titanium cobalt antimonide (TiCoSb) (space group R3m), Fe$_{\mathrm{Co}}$ defect, under -2% of biaxial strain in the (111) plane (on the ordered crystal's own axes), 25% Fe
functional: DFT (PBEsol)
remark: doubtful: the moment doesn't fit the electron count, so bands are partly filled on this k-mesh
calculated max. energy gap near E$_{F}$: 0.654 eV
calculated gap between the highest occupied and lowest unoccupied levels: 0.000 eV

Sn2SeS3 (space group R-3m), Te substituting for S, 1 in 12
functional: HSE06@PBE
calculated max. energy gap near E$_{F}$: 0.911 eV
calculated gap between the highest occupied and lowest unoccupied levels: 0.911 eV

chalcopyrite silver thioaluminate, Te$_{\mathrm{S}}$ defect, 1 in 16
functional: PBE+D3
calculated max. energy gap near E$_{F}$: 1.887 eV
calculated gap between the highest occupied and lowest unoccupied levels: 1.887 eV
lab value: undoped AgAlS2 (chalcopyrite, I-42d): band gap 3.13 eV

PbGe$_{2}$SeTe$_{2}$ (space group P3m1)
functional: r2SCAN meta-GGA
calculated max. energy gap near E$_{F}$: 0.828 eV
calculated gap between the highest occupied and lowest unoccupied levels: 0.828 eV

HfZrO4 (space group P-4m2), neutral Zr vacancy, 24-atom cell
functional: HSE06@PBE
calculated max. energy gap near E$_{F}$: 2.903 eV
calculated gap between the highest occupied and lowest unoccupied levels: 1.909 eV
net spin magnetization integrated over the cell: 4 μ_B
largest on-site spin moment: 0.435 μ_B

zirconium vanadium fluoride (ZrVF$_{6}$) (space group I4/mmm)
functional: r²SCAN+rVV10
calculated max. energy gap near E$_{F}$: 1.738 eV
calculated gap between the highest occupied and lowest unoccupied levels: 1.738 eV

WMoSe$_{2}$Te$_{2}$ (space group P-6m2), Ta$_{\mathrm{W}}$ defect, 1 in 4
functional: DFT-LDA
calculated max. energy gap near E$_{F}$: 0.418 eV
calculated gap between the highest occupied and lowest unoccupied levels: 0.000 eV

Sb$_{4}$Se$_{3}$Te$_{3}$, freestanding sheet
functional: HSE06@PBE
calculated max. energy gap near E$_{F}$: 0.948 eV
calculated gap between the highest occupied and lowest unoccupied levels: 0.948 eV

2H-carborundum, N$_{\mathrm{C}}$ defect, 1 in 24
functional: TPSS
calculated max. energy gap near E$_{F}$: 2.229 eV
calculated gap between the highest occupied and lowest unoccupied levels: 0.000 eV
lab value: undoped SiC (2H, P63mc): band gap 3.2 eV

2H-aluminium nitride, P$_{\mathrm{N}}$ defect, 1 in 18
functional: MS2
calculated max. energy gap near E$_{F}$: 3.388 eV
calculated gap between the highest occupied and lowest unoccupied levels: 3.388 eV
lab value: undoped AlN (adamantine, P63mc): band gap 6.2 eV (300 K)

Mg$_{4}$GeSiO$_{8}$ (space group P3m1), neutral V$_{\mathrm{O}}$ defect (site 4 of 4), 28-atom cell
functional: DFT (PBE)
calculated max. energy gap near E$_{F}$: 2.771 eV
calculated gap between the highest occupied and lowest unoccupied levels: 2.771 eV

magnesium zinc tin oxide (MgZnSn$_{4}$O$_{10}$) (space group Amm2), In$_{\mathrm{Sn}}$ defect (site 1 of 2), 1 in 12
functional: HSE06 hybrid DFT
calculated max. energy gap near E$_{F}$: 2.111 eV
calculated gap between the highest occupied and lowest unoccupied levels: 0.134 eV
largest on-site spin moment: 0.305 μ_B

Sn$_{3}$SiC$_{4}$ (space group P-43m)
functional: r2SCAN meta-GGA
calculated max. energy gap near E$_{F}$: 1.936 eV
calculated gap between the highest occupied and lowest unoccupied levels: 1.936 eV

magnesium cadmium zinc oxide (MgCd$_{2}$Zn$_{3}$O$_{6}$) (space group Cm), neutral O$_{\mathrm{i}}$ defect, 36-atom cell
functional: r2SCAN meta-GGA
calculated max. energy gap near E$_{F}$: 1.133 eV
calculated gap between the highest occupied and lowest unoccupied levels: 1.133 eV

Na3Li3CdBr8 (space group C2/m)
functional: PBE0
calculated max. energy gap near E$_{F}$: 5.348 eV
calculated gap between the highest occupied and lowest unoccupied levels: 5.348 eV

sphalerite-type cadmium(II) selenide, neutral Se$_{\mathrm{Cd}}$ defect, 32-atom cell
functional: HSE06@PBE
calculated max. energy gap near E$_{F}$: 1.220 eV
calculated gap between the highest occupied and lowest unoccupied levels: 1.220 eV
lab value: undoped CdSe (zincblende, F-43m): band gap 1.7 eV (300 K)

scandium indium gallium nitride (Sc$_{2}$In$_{2}$GaN$_{5}$) (space group R3m)
functional: PBE0
calculated max. energy gap near E$_{F}$: 2.861 eV
calculated gap between the highest occupied and lowest unoccupied levels: 2.861 eV

Mg$_{3}$Cd$_{3}$S$_{4}$Se$_{2}$ (space group Cm), neutral V$_{\mathrm{S}}$ defect (site 4 of 4), 36-atom cell
functional: HSE06@PBE
calculated max. energy gap near E$_{F}$: 1.448 eV
calculated gap between the highest occupied and lowest unoccupied levels: 1.448 eV

GaAl2PAs2 (space group Cm)
functional: DFT-LDA
calculated max. energy gap near E$_{F}$: 1.434 eV
calculated gap between the highest occupied and lowest unoccupied levels: 1.434 eV

half-Heusler HfCoBi (space group F-43m), Ru$_{\mathrm{Co}}$ defect, 1 in 8
functional: LAK
calculated max. energy gap near E$_{F}$: 0.892 eV
calculated gap between the highest occupied and lowest unoccupied levels: 0.000 eV

GeSi$_{5}$C$_{6}$ (space group P3m1)
functional: B3LYP
calculated max. energy gap near E$_{F}$: 3.315 eV
calculated gap between the highest occupied and lowest unoccupied levels: 3.315 eV

LiBeP (space group P4/nmm), neutral Be interstitial, 48-atom cell
functional: DFT (PBE)
calculated max. energy gap near E$_{F}$: 1.224 eV
calculated gap between the highest occupied and lowest unoccupied levels: 0.000 eV

AlF3 (space group Pm-3m), neutral F vacancy, 32-atom cell
functional: r2SCAN meta-GGA
calculated max. energy gap near E$_{F}$: 5.239 eV
calculated gap between the highest occupied and lowest unoccupied levels: 1.853 eV
lab value: undoped AlF3 (R-3c): band gap 11.0 eV (approximate value)

lead tin oxide (PbSnO$_{2}$) (space group P4/nmm), neutral V$_{\mathrm{O}}$ defect (next to 4 Sn), under +1.6% of biaxial strain in the (001) plane, 32-atom cell
functional: rev-vdW-DF2
calculated max. energy gap near E$_{F}$: 0.563 eV
calculated gap between the highest occupied and lowest unoccupied levels: 0.563 eV

cesium lutetium sulfide (CsLuS$_{2}$) (space group P6$_{3}$/mmc)
functional: DFT (PBEsol)
calculated max. energy gap near E$_{F}$: 2.004 eV
calculated gap between the highest occupied and lowest unoccupied levels: 2.004 eV

SnSSe (space group P3m1), In$_{\mathrm{Sn}}$ defect (site 5 of 5), 6.67% In
functional: r²SCAN+D3(BJ)
calculated max. energy gap near E$_{F}$: 0.900 eV
calculated gap between the highest occupied and lowest unoccupied levels: 0.000 eV
lab value: SnSSe (alloy, P-3m1): band gap 1.59 eV (nanostructure, diffuse reflectance)

InGaSSe, sheet
functional: HSEsol
calculated max. energy gap near E$_{F}$: 2.641 eV
calculated gap between the highest occupied and lowest unoccupied levels: 2.641 eV

InAs (space group P3m1)
functional: HSE06 hybrid DFT
calculated max. energy gap near E$_{F}$: 0.596 eV
calculated gap between the highest occupied and lowest unoccupied levels: 0.596 eV
lab value: InAs (phase not stated): band gap 0.36 eV (direct, approximate value)

cadmium zinc sulfide (Cd$_{2}$ZnS$_{3}$) (space group P3m1), P$_{\mathrm{S}}$ defect (site 6 of 6), 5.56% P
functional: DFT-LDA
remark: doubtful: the moment doesn't fit the electron count, so bands are partly filled on this k-mesh
calculated max. energy gap near E$_{F}$: 0.625 eV
calculated gap between the highest occupied and lowest unoccupied levels: 0.000 eV

Hf3Si3N8 (space group R-3m), O substituting for N (next to 1 Hf and 3 Si), 1 in 16
functional: AM05
calculated max. energy gap near E$_{F}$: 1.331 eV
calculated gap between the highest occupied and lowest unoccupied levels: 0.000 eV

willemite-II trisilicon tetranitride (space group I-43d), neutral V$_{\mathrm{N}}$ defect, 28-atom cell
functional: DFT (PBEsol)
calculated max. energy gap near E$_{F}$: 1.781 eV
calculated gap between the highest occupied and lowest unoccupied levels: 0.000 eV
lab value: undoped Si3N4 (amorphous): band gap 5.0 eV (approximate value)

InGaAl3As5 (space group R3m, no. 160), substitutional Sn on the In site, 1 in 4
functional: r2SCAN meta-GGA
calculated max. energy gap near E$_{F}$: 1.007 eV
calculated gap between the highest occupied and lowest unoccupied levels: 0.000 eV